First-principles data

Task: estimate the TASK result for LiAg3O2 (Ibam, #72).
Answer: calculated direct–fundamental bandgap difference (TASK) 0.00 eV

In the lab, Si3N4 (Fd-3m) shows a shear modulus of 247.5 GPa (cubic spinel (gamma), ceramic, Brillouin scattering) and a Young's modulus of 583.8 GPa (cubic spinel (gamma), ceramic, Brillouin scattering).
Q: What does DFT-PBE give for gamma-Si3N4 (Fd-3m)?
A: The rigidity modulus is 247 GPa and the elastic modulus is 579 GPa.

Task: estimate the r2SCAN+rVV10 result for Mg2ThBr6 (P3m1, #156).
Answer: ρ_calc 5.02 g/cc, E_compound − E_competing phases 6 meV/atom and energy of cohesion 3.77 eV atom⁻¹

Task: estimate the DFT-PBE result for LaSbSe (P4/nmm, #129).
Answer: V/N 28.4 A^3/atom